Relaxed structures from a DFT study of Br on F's site in YF3 (Pnma)

They can include metastable forms and reference structures, such as a clean host or a free molecule. Learned potentials proposed many of the starting structures, and made any amorphous part.

A periodic cell (BrF71Y24, charge -1, net moment 1 μB), relaxed in DD-RSH-CAM with forces of up to 0.12 eV/Å left:
96
Lattice="6.3732 -6.8609 4.3766 -6.3732 -6.8609 -4.3766 6.3732 0 -8.7532" pbc="T T T"
F 2.116 -6.474 -11.611
Y 2.328 -8.557 -10.706
F 0.978 -7.281 -9.267
Br 3.215 -5.141 -9.263
Y 5.51 -8.559 -9.054
Y 5.509 -1.734 -9.051
F 3.346 -8.517 -8.361
Y 0.686 -5.148 -8.322
F 5.226 -10.708 -8.181
F 5.468 -6.459 -8.115
F -1.108 -6.445 -8.134
F 5.47 -3.835 -8.113
F 2.152 -10.7 -7.17
F 8.496 -10.683 -7.239
F 8.478 -6.428 -7.162
F 8.478 -3.865 -7.162
F 6.529 -8.627 -6.991
F 2.147 -6.425 -6.989
F 2.144 -3.871 -6.986
F 6.527 -1.668 -6.986
F 0.156 -8.565 -6.946
Y 3.971 -12.008 -6.8
Y 4.119 -5.148 -6.675
Y -2.324 -5.148 -6.617
Y 2.356 -8.571 -6.308
Y 8.702 -8.599 -6.331
Y 2.355 -1.724 -6.306
F -0.024 -5.149 -6.167
F 6.136 -12.008 -6.123
F 6.226 -5.148 -6.059
F 4.198 -9.851 -5.984
F 4.249 -7.313 -5.982
F 4.248 -2.982 -5.982
F 4.198 -0.444 -5.984
F -2.158 -7.333 -5.937
F 1.05 -9.882 -4.952
F 2.869 -12.009 -4.943
F 7.349 -9.875 -4.893
F 1.132 -7.355 -4.893
F 7.403 -7.331 -4.938
F 7.403 -2.965 -4.937
F 1.128 -2.942 -4.891
F 9.347 -5.146 -4.826
F 3.117 -5.148 -4.691
Y -0.801 -8.635 -4.646
Y 5.53 -8.595 -4.615
Y 5.53 -1.7 -4.617
Y 0.864 -12.009 -4.069
Y 0.944 -5.147 -4.1
Y 7.228 -5.148 -4.109
F -3.054 -8.617 -4.004
F 9.719 -8.637 -3.98
F 3.379 -8.568 -3.925
F -0.84 -6.537 -3.851
F 3.377 -1.729 -3.927
F -1.034 -10.743 -3.826
F 5.266 -10.711 -3.756
F 5.364 -6.428 -3.809
F 11.6 -6.446 -3.803
F 5.364 -3.867 -3.809
F -0.846 -3.764 -3.848
Y -2.353 -5.156 -3.115
F 2.168 -13.307 -2.755
F 2.167 -10.712 -2.754
F 8.524 -6.455 -2.793
F 2.203 -6.422 -2.715
F 2.202 -3.874 -2.714
F 0.205 -8.645 -2.637
F 6.53 -8.593 -2.57
F 0.206 -1.65 -2.637
Y 4.079 -5.148 -2.42
Y 2.349 -8.596 -1.918
F -0.087 -5.149 -1.902
Y 2.349 -1.7 -1.917
F -2.091 -7.438 -1.811
F 6.241 -5.147 -1.765
F -2.088 -2.847 -1.808
F -0.241 -12.008 -1.743
F -2.202 -9.9 -1.635
F 4.214 -9.825 -1.558
F 4.257 -7.287 -1.637
F 4.256 -3.009 -1.637
F 0.942 -9.854 -0.568
F 1.03 -7.311 -0.613
F 7.42 -7.275 -0.576
F 1.03 -2.983 -0.613
F 0.941 -0.441 -0.567
F 2.617 -12.013 -0.529
F 3.06 -5.147 -0.404
Y 5.57 -8.524 -0.265
Y 0.849 -5.147 0.144
Y 0.656 -12.007 0.332
F 3.318 -8.536 0.372
F 5.339 -6.413 0.552
Y 3.975 -5.147 1.905
F 4.169 -7.251 2.745

A periodic cell (BrF71Y24, charge -2), relaxed in DD-RSH-CAM with forces of up to 0.17 eV/Å left:
96
Lattice="6.3732 -6.8609 4.3766 -6.3732 -6.8609 -4.3766 6.3732 0 -8.7532" pbc="T T T"
F 2.145 -6.479 -11.61
Y 2.328 -8.579 -10.709
F 1.014 -7.298 -9.288
Br 3.289 -5.124 -9.274
Y 5.514 -8.593 -9.031
Y 5.512 -1.693 -9.019
Y 0.757 -5.146 -8.435
F 3.356 -8.596 -8.306
F 5.252 -10.725 -8.192
F -1.063 -6.455 -8.168
F 5.487 -6.475 -8.088
F 5.496 -3.815 -8.079
F 2.138 -10.704 -7.16
F 8.534 -10.681 -7.242
F 8.462 -6.419 -7.177
F 8.465 -3.87 -7.176
F 0.165 -8.621 -6.982
F 6.517 -8.639 -6.974
F 2.197 -6.458 -7.041
F 2.189 -3.834 -7.028
F 6.513 -1.652 -6.96
Y 3.964 -12.007 -6.825
Y 4.104 -5.146 -6.673
Y -2.163 -5.151 -6.546
F 0.131 -5.147 -6.365
Y 2.354 -8.574 -6.3
Y 8.702 -8.577 -6.337
Y 2.349 -1.721 -6.293
F 6.161 -12.005 -6.162
F 4.205 -9.869 -5.992
F 4.256 -7.327 -5.982
F 6.209 -5.149 -6.028
F 4.255 -2.968 -5.981
F 4.204 -0.424 -5.989
F -2.122 -7.377 -5.946
F 2.866 -12.009 -4.972
F 1.039 -7.359 -4.964
F 1.027 -2.939 -4.952
F 1.06 -9.903 -4.942
F 7.382 -9.856 -4.919
F 7.393 -7.314 -4.943
F 7.392 -2.981 -4.94
F 9.326 -5.141 -4.81
F 3.067 -5.148 -4.726
Y -0.811 -8.686 -4.639
Y 5.532 -8.596 -4.624
Y 5.532 -1.699 -4.627
Y 0.715 -5.149 -4.185
Y 7.192 -5.148 -4.068
Y 0.895 -12.011 -4.041
F -3.057 -8.64 -3.994
F 3.359 -8.569 -3.957
F 3.354 -1.73 -3.96
F 9.729 -8.557 -3.917
F -1.049 -10.77 -3.838
F 5.309 -10.703 -3.791
F 5.324 -6.431 -3.827
F 11.628 -6.424 -3.809
F 5.323 -3.865 -3.828
F -0.841 -6.813 -3.554
F -0.874 -3.507 -3.56
Y -2.27 -5.181 -3.187
F 2.129 -6.45 -2.757
F 8.51 -6.449 -2.783
F 2.127 -3.849 -2.753
F 2.224 -13.299 -2.747
F 2.224 -10.725 -2.743
F 0.229 -8.803 -2.614
F 6.541 -8.541 -2.609
F 0.228 -1.508 -2.616
Y 3.974 -5.15 -2.493
Y 2.344 -8.605 -1.934
F -0.136 -5.15 -1.871
Y 2.342 -1.694 -1.934
F -0.208 -12.005 -1.757
F 6.204 -5.147 -1.789
F -2.151 -7.523 -1.672
F 4.216 -7.265 -1.655
F 4.212 -3.035 -1.655
F -2.139 -2.735 -1.669
F -2.208 -9.949 -1.629
F 4.25 -9.788 -1.563
F 1.009 -7.335 -0.626
F 7.424 -7.256 -0.565
F 1.012 -2.957 -0.619
F 2.7 -12.021 -0.538
F 0.98 -9.871 -0.53
F 0.976 -0.421 -0.533
F 3.017 -5.148 -0.441
Y 5.552 -8.48 -0.248
Y 0.825 -5.146 0.117
Y 0.718 -12.003 0.324
F 3.308 -8.504 0.378
F 5.323 -6.39 0.545
Y 3.965 -5.145 1.9
F 4.159 -7.189 2.758

A periodic cell (BrF71Y24, charge -3, net moment 1 μB), relaxed in DD-RSH-CAM with forces of up to 0.11 eV/Å left:
96
Lattice="6.3732 -6.8609 4.3766 -6.3732 -6.8609 -4.3766 6.3732 0 -8.7532" pbc="T T T"
F 2.036 -6.502 -11.548
Y 2.338 -8.552 -10.721
F 0.99 -7.314 -9.271
Br 3.262 -5.24 -9.328
Y 5.544 -1.686 -9.055
Y 5.515 -8.598 -9.028
Y 0.744 -5.182 -8.458
F 3.365 -8.589 -8.301
F 5.29 -10.739 -8.176
F -1.118 -6.438 -8.226
F 5.447 -3.803 -8.103
F 5.467 -6.494 -8.021
F 2.153 -10.703 -7.165
F 8.476 -10.631 -7.222
F 8.483 -3.845 -7.15
F 8.463 -6.398 -7.125
F 2.169 -3.888 -7.065
F 0.177 -8.58 -6.993
F 6.506 -8.637 -6.961
F 2.218 -6.478 -7.03
F 6.5 -1.68 -6.974
Y 3.98 -12.016 -6.841
Y 4.101 -5.153 -6.701
Y -2.176 -5.031 -6.543
F 0.099 -5.347 -6.399
Y 2.358 -8.591 -6.277
Y 8.669 -8.556 -6.338
Y 2.325 -1.704 -6.321
F 6.154 -12.023 -6.155
F 4.221 -9.883 -5.994
F 4.27 -7.328 -5.978
F 6.218 -5.113 -6.046
F 4.221 -2.978 -5.976
F 4.199 -0.44 -6.027
F -2.102 -7.298 -5.941
F 2.881 -12 -4.978
F 7.381 -7.3 -4.96
F 1.108 -2.978 -5.004
F 1.026 -9.894 -4.949
F 7.375 -9.87 -4.939
F 1.07 -7.374 -4.929
F -5.342 -7.295 -4.876
F 7.398 -2.976 -4.938
F -3.555 -5.201 -4.829
F 9.35 -5.156 -4.798
F 3.108 -5.17 -4.75
Y -0.823 -8.613 -4.609
Y 5.523 -8.593 -4.619
Y 5.519 -1.702 -4.629
Y 0.846 -5.124 -4.271
Y 0.872 -12.085 -4.066
Y 7.204 -5.133 -4.08
F -3.065 -8.634 -4.019
F 9.732 -8.589 -3.972
F 3.295 -8.539 -4.044
F 3.387 -1.707 -3.931
F -1.025 -10.734 -3.806
F 5.323 -10.731 -3.809
F -0.894 -6.55 -3.782
F 5.344 -6.426 -3.82
F 11.656 -6.437 -3.828
F 5.338 -3.861 -3.815
Y -2.108 -4.74 -3.11
F -0.198 -3.633 -3.085
F 8.518 -6.442 -2.807
F 2.278 -3.841 -2.76
F 2.237 -13.274 -2.718
F 2.183 -10.733 -2.746
F 6.619 -8.584 -2.715
F 2.116 -6.396 -2.737
F 0.194 -8.656 -2.624
F 0.192 -1.403 -2.522
Y 4.033 -5.158 -2.422
Y 2.316 -8.528 -1.956
F 4.2 -9.63 -1.877
Y 2.364 -1.673 -1.93
F 6.249 -5.141 -1.806
F -0.191 -12.045 -1.74
F -2.094 -7.612 -1.738
F 4.179 -7.231 -1.653
F -2.127 -2.775 -1.749
F -2.194 -9.987 -1.6
F -0.233 -5.384 -1.607
F 4.278 -2.99 -1.627
F 0.966 -9.884 -0.589
F 7.488 -7.291 -0.56
F 1.025 -2.976 -0.626
F 1.02 -7.356 -0.547
F 3.02 -5.121 -0.395
Y 5.413 -8.909 -0.112
Y 0.818 -5.155 0.198
Y 0.776 -12.023 0.324
F 3.186 -8.447 0.34
F 5.307 -6.368 0.537
Y 4.003 -5.154 1.884
F 4.148 -7.224 2.75

A periodic cell (BrF71Y24, charge -4), relaxed in DD-RSH-CAM with forces of up to 0.23 eV/Å left:
96
Lattice="6.3732 -6.8609 4.3766 -6.3732 -6.8609 -4.3766 6.3732 0 -8.7532" pbc="T T T"
F 1.99 -6.536 -11.518
Y 2.336 -8.577 -10.722
Br 3.321 -5.227 -9.377
F 1.058 -7.368 -9.267
Y 5.527 -1.706 -9.082
Y 5.534 -8.616 -9.037
Y 0.765 -5.23 -8.464
F 3.389 -8.607 -8.276
F 5.264 -10.757 -8.17
F -1.015 -6.543 -8.236
F 5.486 -6.482 -8.054
F 5.466 -3.822 -8.121
F 8.405 -10.637 -7.23
F 8.476 -3.828 -7.174
F 2.143 -10.715 -7.146
F 2.224 -3.892 -7.079
F 0.209 -8.628 -7.007
F 6.542 -8.642 -7.041
F 2.235 -6.491 -7.049
F 8.395 -6.328 -7.049
F 6.491 -1.703 -6.968
Y 3.986 -12.014 -6.813
Y 4.1 -5.181 -6.698
F 0.133 -5.251 -6.402
Y 2.351 -8.59 -6.253
Y 8.619 -8.524 -6.292
Y 2.391 -1.723 -6.261
F 6.184 -12.071 -6.192
F 4.211 -9.88 -5.98
F -2.084 -7.307 -5.957
F 6.173 -5.115 -5.997
F 4.266 -3.005 -5.972
F 4.229 -0.443 -6.007
F 4.299 -7.339 -5.949
F 2.854 -12.006 -4.985
F 0.986 -7.328 -4.963
F 1.081 -2.974 -4.995
F 0.991 -9.896 -4.937
F 7.327 -9.874 -4.929
F 7.298 -7.302 -4.944
F 7.405 -3.019 -4.937
F -3.599 -5.433 -4.837
F 3.07 -5.151 -4.756
F 9.321 -5.143 -4.792
Y -0.841 -8.589 -4.568
Y 5.552 -1.731 -4.623
Y 5.429 -8.657 -4.45
Y 0.778 -5.112 -4.185
Y 0.873 -12.074 -4.058
F 3.146 -8.519 -4.109
Y 7.189 -5.17 -4.05
F 5.314 -10.907 -3.972
F -3.082 -8.621 -4.022
F 3.378 -1.729 -3.958
F 9.742 -8.607 -3.946
F -1.046 -10.729 -3.793
F 11.634 -6.457 -3.815
F 5.329 -3.88 -3.789
F -0.974 -6.554 -3.715
F 5.29 -6.453 -3.749
Y -2.248 -4.666 -3.26
F -0.396 -3.535 -3.158
F 2.239 -10.714 -2.755
F 8.559 -6.454 -2.806
F 2.223 -3.817 -2.752
F 2.2 -13.28 -2.745
F 6.796 -8.518 -2.741
F 2.19 -6.406 -2.726
F 0.219 -8.679 -2.595
F 0.195 -1.394 -2.536
F 4.599 -9.38 -2.404
Y 3.996 -5.15 -2.418
Y 4.232 -11.724 -2.073
Y 2.364 -1.626 -1.933
Y 2.412 -8.666 -1.843
F 6.243 -5.153 -1.793
F -2.193 -2.755 -1.773
F -0.201 -12.046 -1.735
F -2.1 -7.64 -1.726
F -0.029 -5.33 -1.73
F -2.202 -10.009 -1.599
F 4.256 -2.99 -1.617
F 4.201 -7.221 -1.547
F 0.933 -9.94 -0.593
F 7.474 -7.276 -0.578
F 1.025 -2.967 -0.64
F 1.057 -7.384 -0.543
F 0.99 -0.454 -0.492
F 3.036 -5.125 -0.369
Y 5.406 -8.78 -0.228
Y 0.836 -5.16 0.168
Y 0.744 -12.057 0.336
F 3.268 -8.177 0.566
F 5.334 -6.353 0.556
Y 3.982 -5.172 1.894
F 4.132 -7.189 2.823

A periodic cell (BrF71Y24, charge -2, net moment 2 μB), relaxed in DD-RSH-CAM:
96
Lattice="6.3732 -6.8609 4.3766 -6.3732 -6.8609 -4.3766 6.3732 0 -8.7532" pbc="T T T"
F 2.105 -6.535 -11.611
Y 2.345 -8.564 -10.711
F 0.993 -7.295 -9.258
Br 3.226 -5.143 -9.301
Y 5.516 -8.591 -9.023
Y 5.515 -1.702 -9.02
Y 0.719 -5.148 -8.351
F 3.355 -8.57 -8.313
F 5.267 -10.725 -8.169
F -1.096 -6.447 -8.152
F 5.466 -6.468 -8.092
F 5.468 -3.827 -8.091
F 2.154 -10.71 -7.156
F 8.481 -10.622 -7.235
F 8.482 -6.422 -7.157
F 8.482 -3.873 -7.156
F 0.157 -8.613 -6.971
F 6.514 -8.621 -6.956
F 2.165 -6.433 -7.011
F 2.163 -3.862 -7.009
F 6.513 -1.673 -6.953
Y 3.983 -12.008 -6.809
Y 4.103 -5.148 -6.677
Y -2.289 -5.148 -6.625
Y 2.36 -8.569 -6.294
Y 8.718 -8.592 -6.336
Y 2.359 -1.727 -6.292
F -0.006 -5.149 -6.242
F 6.154 -12.008 -6.112
F 6.234 -5.148 -6.059
F 4.21 -9.863 -5.988
F -2.153 -7.356 -5.967
F 4.255 -7.324 -5.99
F 4.254 -2.972 -5.989
F 4.209 -0.432 -5.988
F 1.071 -9.929 -4.963
F 2.9 -12.009 -4.933
F 7.365 -9.861 -4.883
F 1.077 -7.399 -4.945
F 7.42 -7.319 -4.94
F 7.42 -2.976 -4.939
F 1.073 -2.898 -4.943
F 9.354 -5.146 -4.804
Y -0.804 -8.712 -4.694
F 3.214 -5.148 -4.684
Y 5.541 -8.589 -4.633
Y 5.54 -1.706 -4.634
Y 0.877 -12.009 -4.067
Y 7.221 -5.148 -4.088
F -3.06 -8.674 -4.016
F 3.37 -8.57 -3.954
Y 0.66 -5.147 -4.041
F 3.368 -1.726 -3.955
F 9.728 -8.585 -3.933
F -1.043 -10.77 -3.838
F 5.277 -10.709 -3.774
F 5.375 -6.438 -3.826
F 11.641 -6.43 -3.791
F 5.375 -3.857 -3.827
F -0.916 -6.825 -3.741
F -0.922 -3.474 -3.74
Y -2.192 -5.153 -3.137
F 2.197 -13.294 -2.759
F 2.197 -10.724 -2.759
F 8.527 -6.446 -2.78
F 2.127 -6.44 -2.743
F 2.127 -3.856 -2.742
F 0.232 -8.753 -2.646
F 6.53 -8.545 -2.595
F 0.232 -1.545 -2.648
Y 3.989 -5.148 -2.517
Y 2.332 -8.589 -1.933
Y 2.332 -1.707 -1.933
F -0.122 -5.148 -1.824
F 6.206 -5.147 -1.784
F -0.21 -12.008 -1.745
F -2.106 -7.519 -1.699
F 4.218 -7.257 -1.684
F 4.217 -3.039 -1.684
F -2.105 -2.769 -1.697
F -2.194 -9.946 -1.616
F 4.22 -9.802 -1.589
F 0.967 -9.861 -0.558
F 1.006 -7.324 -0.609
F 7.442 -7.228 -0.586
F 1.006 -2.97 -0.607
F 0.966 -0.433 -0.559
F 2.685 -12.009 -0.527
F 3.018 -5.147 -0.439
Y 5.567 -8.445 -0.314
Y 0.838 -5.147 0.178
Y 0.736 -12.007 0.353
F 3.313 -8.481 0.36
F 5.33 -6.387 0.54
Y 3.985 -5.147 1.914
F 4.178 -7.206 2.763

A periodic cell (BrF71Y24, charge +3, atomic moments summing to 0.9 μB), relaxed in r2SCAN:
96
Lattice="6.3732 -6.8609 4.3766 -6.3732 -6.8609 -4.3766 6.3732 0 -8.7532" pbc="T T T"
F 2.174 -6.501 -11.422
Y 2.262 -8.71 -10.673
F 4.249 -2.999 -10.209
Br 3.529 -5.887 -9.613
F 1.022 -7.25 -9.173
Y 5.583 -8.702 -8.909
Y 5.549 -1.686 -8.937
F 2.904 -4.44 -8.491
F 3.335 -8.493 -8.368
Y 0.619 -5.134 -8.316
F 5.328 -10.753 -8.154
F 5.32 -6.463 -8.162
F -1.199 -6.425 -8.241
F 5.317 -13.277 -8.147
F 5.41 -3.904 -8.089
F 8.537 -6.507 -7.148
F 8.43 -3.928 -7.059
F 2.113 -10.692 -7.035
F 8.519 -10.773 -6.937
F 0.087 -8.511 -6.912
F 2.147 -6.27 -6.947
F 6.488 -1.704 -6.871
Y 4.005 -11.985 -6.766
F 6.536 -8.614 -6.848
Y 4.181 -5.1 -6.528
Y 2.324 -8.575 -6.296
Y 2.385 -1.608 -6.258
F -0.293 -5.236 -6.25
F 6.222 -11.983 -6.069
Y 8.705 -8.544 -6.123
F 6.291 -5.239 -6.057
F 1.824 -3.793 -6.117
F 4.227 -9.828 -6.03
F -2.261 -7.255 -6.013
F 4.257 -7.301 -6.013
F 4.236 -2.947 -6.034
F 4.252 -0.404 -6.023
F 0.976 -9.828 -4.889
F 1.04 -7.362 -4.857
F -5.315 -7.282 -4.824
F 7.423 -7.3 -4.786
F -3.395 -5.061 -4.801
F 7.395 -2.991 -4.828
F 2.967 -11.982 -4.72
F 7.384 -9.856 -4.681
F 9.385 -5.148 -4.679
Y 5.501 -8.558 -4.594
Y -0.937 -8.543 -4.649
F 3.246 -5.319 -4.58
Y 5.509 -1.696 -4.588
Y 1.038 -5.224 -4.368
F -0.387 -3.532 -4.257
Y 0.744 -11.929 -4.069
F 3.28 -8.546 -4.008
Y 7.193 -5.14 -3.996
F 3.236 -1.694 -4.046
F -3.067 -8.6 -3.911
F 9.67 -8.569 -3.908
F -1.04 -6.18 -3.945
F -1.142 -10.678 -3.811
F 5.186 -10.684 -3.809
F 5.279 -3.867 -3.845
F 5.329 -6.483 -3.698
Y -2.084 -4.358 -3.153
F 2.074 -3.776 -2.937
F 2.003 -13.25 -2.686
F 2.022 -10.689 -2.717
F 1.993 -6.347 -2.674
F 8.473 -6.381 -2.612
F 0.049 -1.645 -2.574
Y 3.865 -12.002 -2.527
F 0.008 -8.583 -2.547
F 6.483 -8.621 -2.405
Y 3.974 -5.085 -2.402
Y 2.196 -8.559 -2.061
Y 2.252 -1.684 -1.964
F -0.264 -4.94 -1.876
F -0.192 -11.972 -1.724
F -2.038 -7.351 -1.736
F 6.172 -5.147 -1.745
F 4.157 -2.942 -1.687
F -2.19 -9.869 -1.564
F 4.104 -9.828 -1.593
F 3.987 -7.248 -1.565
F 1.008 -7.336 -0.526
F 1.053 -2.972 -0.541
F 1.11 -9.866 -0.45
Y 5.46 -8.306 -0.37
F 7.425 -7.327 -0.447
F 2.996 -5.056 -0.407
Y 0.858 -5.146 0.152
Y 0.808 -12.03 0.351
F 5.231 -6.334 0.546
F 3.609 -8.97 0.7
Y 3.981 -5.141 2.019
F 4.218 -7.281 2.816
